Within BLYP, In$_{4}$GeBi$_{2}$S (space group I-42m) (remark: doubtful: it includes the strain energy of another functional's geometry) is found to have a formation energy of -0.13 eV/atom. Within r2SCAN, BaRhCl$_{6}$ (space group R-3m) is found to have a formation energy of -1.49 eV/atom. Within PBEsol, LiCo$_{2}$GaSe$_{4}$ (space group I-42m) is found to have a formation energy of -0.40 eV/atom. Within vdW-DF3-opt2, RhAlBr$_{6}$ (space group C2) (remark: doubtful: it includes the strain energy of another functional's geometry) is found to have a formation energy of -1.07 eV/atom. Within r2SCAN, ordered Sc$_{2}$Se$_{1.75}$S$_{1.25}$ (space group C2) is found to have a formation energy of -2.08 eV/atom. Nb$_{2}$VAl$_{3}$ (space group C2/m) was studied in HSE06, where its formation energy equals -0.36 eV/atom. Within PET-MAD-S 1.6 (machine-learned potential), ZnScIrPt (space group F-43m) is found to have a formation energy of -0.86 eV/atom. Within PET-OMat-S (machine-learned potential), Mg$_{2}$Pd$_{3}$Ga (space group P-3m1) is found to have a formation energy of -0.71 eV/atom. Within PET-MAD-S 1.6 (machine-learned potential), ScAgCuIn (space group F-43m) is found to have a formation energy of -0.31 eV/atom. Within PET-OMat-S (machine-learned potential), Sc$_{2}$InYN$_{4}$ (space group Cmmm) is found to have a formation energy of -1.31 eV/atom. Sr2C3 (space group Pnnm) was studied in PBEsol, where its formation energy equals -0.04 eV/atom. scheelite ZrGeO$_{4}$ was studied in r2SCAN, where its formation energy equals -2.80 eV/atom. BaYLiAg (space group I4/mmm) was studied in r2SCAN+SOC, where its formation energy equals -0.08 eV/atom. Within PBEsol, BeCdSSe (space group R3m) is found to have a formation energy of -0.60 eV/atom. Within PBEsol, Pb4SeS2Te (space group Cmmm) is found to have a formation energy of -0.46 eV/atom. Within LAK, CaZrO$_{3}$ (space group R-3c) (remark: doubtful: it includes the strain energy of another functional's geometry) is found to have a formation energy of -3.62 eV/atom. Measurements on CaZrO3 (Pnma) find a formation enthalpy of -1776 kJ/mol (powder, 298.15 K, hydrofluoric acid solution calorimetry).